## Tl2TeS3 (space group Pnma, orthorhombic)
HSE06 results
calculated E_g: 1.86 eV
lab value: smallest direct gap = 1.61 eV (UV/Vis/NIR absorption)

## LiTi4N4 (space group I4/m, tetragonal)
r2SCAN results
density ρ: 4.46 g/cm3
decomposition energy (negative if stable): 54 meV/atom
cohesive energy: 6.06 eV per atom
total density of states (TDOS) at E_F: 0.35 per eV per atom

## La7Sn3N2 (space group Cmmm)
Meep, on r2SCAN results
contrast of the reticle's dense line/space pattern: 93.5 %
mask's best-focus shift between two pitches: 13.4 nm

## SnGeO4 (space group P21/c)
HSE06 results
calculated E_g: 3.14 eV